r2SCAN meta-GGA gives Ge<sub>2</sub>Pd<sub>4</sub>Y [P4<sub>2</sub>/mnm] a number of 4p electrons per germanium atom in filled states of 2.9 and a mean energy of the filled germanium 4p states measured from the Fermi level of -3.82 eV. r2SCAN meta-GGA gives Pd<sub>2</sub>PtSc<sub>3</sub> [P-3m1] a Bader partial charge averaged over Sc sites of 1.63 e, a Bader partial charge averaged over Pd sites of -1.44 e and a Bader partial charge averaged over Pt sites of -2.00 e. r2SCAN+rVV10 predicts that ErK<sub>2</sub>Se<sub>4</sub>Tb [P2/m] has a hole effective mass along the b axis of 0.50 m0, a m<sub>h</sub>* along a of 0.50 m0 and a hole effective mass m<sub>h</sub>* normal to the (001) plane of 3.0 m0. r2SCAN+U gives CoCrMg<sub>14</sub>O<sub>16</sub> [Pmmm] a Co local moment of 2.10 μ_B and a Cr local moment of 2.73 μ_B. r2SCAN meta-GGA gives MgNi7P2 [I4/mmm] a N_3d(E<sub>F</sub>) of Ni in states/(eV·Ni atom) of 0.43 and a N_3p(E<sub>F</sub>) of P in states/(eV·P atom) of 0.28. r2SCAN meta-GGA gives Ti2MoC2 [C2/m] a bare intraband plasma frequency ħω_p of 3.53 eV, a minimum unscreened plasma energy over polarizations of 3.13 eV, an energy of the lowest-lying plasmon of 22.56 eV, a solar absorptivity of the opaque material of 45 %, a daylight transmittance of a 10 nm film of 28 % and a width of the hyperbolic frequency range of 0.00 eV. r2SCAN+rVV10 gives CsMgPuTe<sub>3</sub> [Cmcm] a magnetization of 0.25 T. r2SCAN meta-GGA gives PuMgBe2H8 [P-3] a magnetization of 0.62 T and a spin polarization at the Fermi level of 100 %. r2SCAN meta-GGA gives Nb2CuSn [P4/mmm] a magnitude of the Cu quadrupole coupling constant of 26.4 MHz, a highest Cu NQR frequency of 13.2 MHz, a main component V<sub>zz</sub> of the EFG tensor at Sn of -13.0 ×10²¹ V/m² and a η<sub>Q</sub>(Sn) of 0.00. r2SCAN+rVV10 gives RbAuPuTe3 [Cmcm] a maximum local spin magnetic moment μ<sub>spin</sub> within a sphere of 4.60 μ_B and a stabilization energy of the best altermagnetic state over the best competing magnetic state of -9.0 meV per magnetic atom. r2SCAN meta-GGA predicts that RuSn2 [I4/mcm] has a number of 4d electrons per ruthenium atom in filled states of 7.6, a mean energy of the filled ruthenium 4d states measured from the Fermi level of -2.16 eV, a number of 5s electrons per tin atom in filled states of 1.4, a mean energy of the filled tin 5s states measured from the Fermi level of -7.35 eV, a number of 5p electrons per tin atom in filled states of 2.4 and a mean energy of the filled tin 5p states measured from the Fermi level of -3.58 eV. r2SCAN meta-GGA gives B<sub>5</sub>Pr<sub>2</sub> [C2/c] a bulk elastic modulus of 116 GPa. r2SCAN meta-GGA predicts that K2NaGeF8 [P-1] has a number of 2p electrons per fluorine atom in filled states of 5.6 and an occupied F 2p band center relative to the valence band maximum of -1.38 eV. r2SCAN+U predicts that SrLaCuGaO5 [Cm] has a formation enthalpy of -2.58 eV/atom. r2SCAN+U+rVV10 predicts that CdCl<sub>4</sub>Mn [R-3m] has an electron effective mass in the ab plane of 0.41 m0 and an electron effective mass along the c axis of 0.64 m0. r2SCAN meta-GGA gives AgIn<sub>2</sub>La<sub>6</sub> [P-62m] a (ρλ)_max (worst transport axis) of 49.6 ×10⁻¹⁶ Ω m² and a degree of spin polarization of the current of 6 %. r2SCAN meta-GGA gives α-elemental tantalum an elastic shear modulus of 66.4 GPa, a Young's modulus (Y) of 180 GPa, a Poisson coefficient of 0.35, a crystallographic density D<sub>x</sub> of 16.6 g cm⁻³, a B of 204 GPa and a universal anisotropy index (5G_V/G<sub>R</sub> + K<sub>V</sub>/K<sub>R</sub> − 6) of 0.16. In experiments on it, the shear modulus is 68.9 GPa, the Young's modulus is 186 GPa (bulk), the Poisson's ratio is 0.34 (polycrystal, 295 K), the density is 16600 kg/m³ (at STP) and the bulk modulus is 200 GPa (bcc). r2SCAN+rVV10 predicts that C<sub>30</sub>H<sub>37</sub>NO<sub>6</sub> [P1] has a number of 2p electrons per nitrogen atom in filled states of 3.5 and an occupied N 2p band center relative to the valence band maximum of -3.65 eV. HSE06 hybrid DFT gives Br<sub>5</sub>CuMgNa<sub>2</sub> [Cmc2<sub>1</sub>] a calculated minimum vertical gap between the valence and conduction bands of 3.36 eV and a bandgap calculated with spin–orbit coupling (SOC) of 3.35 eV. r2SCAN meta-GGA predicts that GaIr<sub>2</sub>O<sub>6</sub> [P321] has a formation enthalpy of -1.14 eV/atom. r2SCAN meta-GGA gives YRhPtSi2 [P4/nmm] a single-crystal elastic constant C11 of 266 GPa, a single-crystal elastic constant C12 of 110 GPa, a single-crystal elastic constant C13 of 134 GPa, a single-crystal elastic constant C33 of 252 GPa, a single-crystal elastic constant C44 of 78.8 GPa and a single-crystal elastic constant C66 of 86.2 GPa. r2SCAN meta-GGA predicts that Sc2MgHfP4 [P2/m, no. 10] has an absorption cross section per unit volume of a small sphere in water from 400 to 700 nm of 13 μm²/μm³ and an absorption cross section per unit volume of a small sphere in water from 700 to 1350 nm of 3.5 μm²/μm³. r2SCAN meta-GGA gives LiCaPuF8 [C2] an electron effective mass m* along a direction tilted 12° from the reciprocal axis a* of 19 m0. r2SCAN+U predicts that NiNbO4 [I41md] has a m<sub>e</sub>* (DOS) of 9.1 m0, an effective density of states for electrons at T = 300 K of 6.9e+20 cm⁻³, an energy offset of the next same-spin conduction band of 0.00 eV, an exchange splitting between the conduction band minima of the two spin channels of 1.59 eV, a hole mass of 2.1 m0 and a hole DOS effective mass of 1.6 m0.